Formula	Space group	Functional	Mean atomic volume [A^3/atom]	measured
ordered Ge0.75Si0.25O2	P2/m	PBE	9.3	-
ordered AlP0.5Sb0.25As0.25	Pm	GFN1-xTB (tight binding)	22.2	-
InGa2AlO6	P1	MACE-MPA-0 (machine-learned potential)	11.4	-
Ti2N2O	Cc	MACE-MPA-0 (machine-learned potential)	10.7	-
ordered MgSn0.5Ge0.5N2	Pc	PET-OMat-S (machine-learned potential)	13.2	-
NiHfSi2	Pmn21	SevenNet-l3i5 (machine-learned potential)	14.4	-
gamma-TeO2	-	PBE	16.8	volume 15.23 Å³/atom (diffraction)
rock-salt ScS	Fm-3m	optB88-vdW	17.7	volume 17.23 Å³/atom (diffraction)
antifluorite Li2O	-	PBEsol	8.3	volume 8.18 Å³/atom (diffraction)
ordered AgAl0.5Ga0.5Se2	I-4	PBEsol	24.2	-
Bi2Sb2SeTe5	Pm	rev-vdW-DF2	32.9	-
ordered Hf0.5Ti0.5Si4C5	Cm	GFN1-xTB (tight binding)	11.7	-
NbYO4	P21	PBE	12.3	NbYO4 (C2/c): volume 12.36 Å³/atom (diffraction)
In6CuAg	C2/m	PBE	25.4	-
VB	Fm-3m	PBE	9.8	VB (Cmcm): volume 9.16 Å³/atom (295 K, diffraction)
ordered In0.5Ga0.5As	Amm2	r2SCAN	25.5	-
WCr2Si6	C222	MACE-MPA-0 (machine-learned potential)	12.6	-
NiMo3	Pm-3m	PBEsol	14.0	-
Sn2Mo	P6222	r2SCAN	19.5	-
Sn2Ge4SeSTe4	Pm	PBE	28.0	-
Na8TeSeO10	P1	PBE	12.5	-
ordered Na0.75Li0.25F	Pm-3m	PET-MAD-S 1.6 (machine-learned potential)	11.4	-
SnMgN2	R3m	PET-OMAD-S (machine-learned potential)	14.1	-
Bi2Sb4Se2Te7	Cm	PBE+D3(BJ)	31.0	-
In5N2P3	Imm2	PBEsol	20.8	-
L12 Co3Ta	Pm-3m	PBEsol	11.6	volume 12.36 Å³/atom (diffraction)
In2AlGaP2As2	Fmm2	LDA	23.4	-
PbSnSSe	R3m	PET-OMat-S (machine-learned potential)	27.5	-
ordered Ga0.8Al0.2P	I-4m2	PBEsol	20.2	-
Zn5MgO6	P31m	rigid-ion Morse (force field)	11.7	-
hexagonal GaN	-	PET-OMat-S (machine-learned potential)	11.8	volume 11.52 Å³/atom (diffraction)
ordered In0.5Ga0.5AlO3	P1	r2SCAN	10.8	-